{"formula": "CdPb₃SSe₃", "sg": "#44", "case": "-1% uniaxial strain along [100]", "xc": "GGA-PBEsol", "theoretical minimum vertical band gap [eV]": 1.083}
{"formula": "C₂₀H₁₇N₃O₃", "sg": "#1", "case": "at 2 GPa", "xc": "LDA", "theoretical minimum vertical band gap [eV]": 2.775}
{"formula": "HfPtS₈TiZr", "sg": "#10", "xc": "rev-vdW-DF2", "theoretical minimum vertical band gap [eV]": 0.343}
{"formula": "Ba₃F₈O₆PbW₂", "sg": "#1", "case": "on the lattice of Ba3CaW2O6F8", "xc": "r²SCAN0", "theoretical minimum vertical band gap [eV]": 5.751}
{"formula": "chalcopyrite ZnSnAs2", "sg": "I-42d", "case": "+0.75% biaxial strain in the (001) plane", "experiment": "unstrained ZnSnAs2 (I-42d): band gap = 0.7 eV", "xc": "HSEsol", "theoretical minimum vertical band gap [eV]": 0.507}
{"formula": "PtS₆Se₂Sn₃", "sg": "#5", "xc": "HSE06", "theoretical minimum vertical band gap [eV]": 1.696}
{"formula": "SiCl4", "sg": "I-43m", "case": "at 0.5 GPa", "xc": "r²SCAN0", "theoretical minimum vertical band gap [eV]": 8.673}
{"formula": "XeF4", "sg": "I4/m", "xc": "evGW@r²SCAN", "theoretical minimum vertical band gap [eV]": 8.897}
{"formula": "AgAsNa₂S₄", "sg": "#31", "xc": "HSE06", "theoretical minimum vertical band gap [eV]": 2.750}
{"formula": "Al₂As₃Ga", "sg": "#156", "case": "+3.6% biaxial strain in the (0001) plane", "xc": "TPSSh", "theoretical minimum vertical band gap [eV]": 1.249}
{"formula": "CsGeS₅Ta", "sg": "#2", "xc": "HSE06", "theoretical minimum vertical band gap [eV]": 1.852}
{"formula": "O₆Sc₂Sr₃", "sg": "#139", "xc": "r²SCAN", "theoretical minimum vertical band gap [eV]": 2.990}
{"formula": "F₃LiMoNa₂O₃", "sg": "#146", "xc": "r²SCAN", "theoretical minimum vertical band gap [eV]": 4.502}
{"formula": "Cs4Pb4I3Cl9", "sg": "Pm", "case": "+3% biaxial strain in the (100) plane", "xc": "GLLB-SC", "theoretical minimum vertical band gap [eV]": 4.683}
{"formula": "ZrSe2", "sg": "R-3m", "experiment": "ZrSe2 (P-3m1): smallest direct gap = 1.61 eV", "xc": "r²SCAN+D3(BJ)", "theoretical minimum vertical band gap [eV]": 1.385}
{"formula": "BaAgPSe4", "sg": "I-4", "case": "on the lattice of BaAgPS4", "xc": "HSE06", "theoretical minimum vertical band gap [eV]": 2.335, "median optical transition energy [eV]": 6.369}